First-principles data

formula & symmetry & functional & bulk modulus [GPa] & experiment \\
\hline
InGaSe2 & R3m & SevenNet-l3i5+D3(BJ) (machine-learned potential) & 29 & - \\
CaPb$_3$ & #221 & LDA & 48 & - \\
beta-Sn3N4 & P63/m & PET-OMat-S (machine-learned potential) & 110 & Sn3N4 (Fd-3m): bulk modulus 158 GPa (powder, high-pressure X-ray diffraction in argon) \\
NiAl$_9$ & #187 & EAM (force field) & 82 & - \\